At the r²SCAN+rVV10 level, Rb2PtI4 (space group P4/mmm) shows a formation energy per atom of -1.03 eV atom⁻¹.
According to r²SCAN+rVV10, tetragonal VBO₄ (space group I4̄) has a formation energy per atom of -2.50 eV atom⁻¹.
Experimentally, KVO3 (Pbcm) has a formation enthalpy of -1170 kJ/mol (orthorhombic). At the r²SCAN level, KVO3 (space group Pbcm) shows a formation energy per atom of -2.54 eV atom⁻¹.
According to r²SCAN, tetragonal Zr₂Ir₆Pt₇Al₅ (space group P4/mmm) has a formation energy per atom of -0.95 eV atom⁻¹.
At the r²SCAN level, tetragonal Ca₅Pt₂Sn (space group I4/mcm) shows a formation energy per atom of -0.87 eV atom⁻¹.
At the r²SCAN level, rhombohedral ZnAl₂Rh₂O₇ (space group R3m) shows a formation energy per atom of -2.03 eV atom⁻¹.
According to r²SCAN, tetragonal ThNi₂Ge₂ (space group I4/mmm) has a formation energy per atom of -0.72 eV atom⁻¹.
At the r²SCAN level, monoclinic Tl₂Ba₂Pb₃F₁₂ (space group C2/m) shows a formation energy per atom of -2.90 eV atom⁻¹.
At the r²SCAN level, Ba3BiAlO3 (space group P21/m) shows a formation energy per atom of -2.54 eV atom⁻¹.
According to r²SCAN, hexagonal LaPt₃B₂ (space group P6/mmm) has a formation energy per atom of -0.59 eV atom⁻¹.
According to r²SCAN+rVV10, rhombohedral Zr₂Ru₃Sb₂ (space group R3m) has a formation energy per atom of -0.70 eV atom⁻¹.
At the r²SCAN level, monoclinic CsKGeO₃ (space group C2/m) shows a formation energy per atom of -1.90 eV atom⁻¹.
At the r²SCAN level, orthorhombic Nd₃CuAl₅ (space group Imma) shows a formation energy per atom of -0.50 eV atom⁻¹.
According to r²SCAN, cubic Na₂RuZnH₆ (space group Fm3̄m) has a formation energy per atom of -0.18 eV atom⁻¹.
At the r²SCAN level, hexagonal Y₃Ni₂PdTl₃ (space group P6̄2m) shows a formation energy per atom of -0.47 eV atom⁻¹.
At the r²SCAN+rVV10 level, trigonal YZr₂Po₃Te₃ (space group P3̄1m) shows a formation energy per atom of -0.99 eV atom⁻¹.
According to r²SCAN+rVV10, rhombohedral TiMoN₂ (space group R3̄m) has a formation energy per atom of -1.16 eV atom⁻¹.
According to PBE, NbRh3 (space group P63/mmc) has a formation energy per atom of -0.53 eV atom⁻¹.
At the r²SCAN level, trigonal SiB₃CP₃ (space group P3m1) shows a formation energy per atom of -0.37 eV atom⁻¹.
At the r²SCAN+rVV10 level, hexagonal thorium digermanide (space group P6/mmm) shows a formation energy per atom of -0.56 eV atom⁻¹.
According to r²SCAN, LuMoO4Cl (space group P-1) has a formation energy per atom of -2.70 eV atom⁻¹.
According to r²SCAN, rhombohedral Co₂NiCu (space group R3̄m) has a formation energy per atom of 0.02 eV atom⁻¹.
According to r²SCAN, AcSBr (space group P63mc) has a formation energy per atom of -2.46 eV atom⁻¹.
Measurements on CaHCl (P4/nmm) find a formation enthalpy of -504.2 kJ/mol (at 298 K). According to r²SCAN+rVV10, PbFCl-type calcium hydride chloride has a formation energy per atom of -1.81 eV atom⁻¹.
According to r²SCAN+rVV10, tetragonal LaIrGe₃ (space group I4mm) has a formation energy per atom of -0.79 eV atom⁻¹.
According to r²SCAN, monoclinic LaCuC (space group C2/m) has a formation energy per atom of -0.23 eV atom⁻¹.
At the r²SCAN level, trigonal FeRuIrP₂ (space group P3m1) shows a formation energy per atom of -0.42 eV atom⁻¹.
At the r²SCAN level, Rh2GeSi (space group P21/m) shows a formation energy per atom of -0.70 eV atom⁻¹.
According to r²SCAN, CaFe2O4-type BaEr₂O₄ has a formation energy per atom of -3.66 eV atom⁻¹.
At the r²SCAN level, NdTcSi (space group Pnma) shows a formation energy per atom of -0.51 eV atom⁻¹.
At the r²SCAN+rVV10 level, tetragonal ZrVSb (space group P4/nmm) shows a formation energy per atom of -0.55 eV atom⁻¹.
According to r²SCAN+rVV10, LiIr (space group P63/mmc) has a formation energy per atom of -0.20 eV atom⁻¹.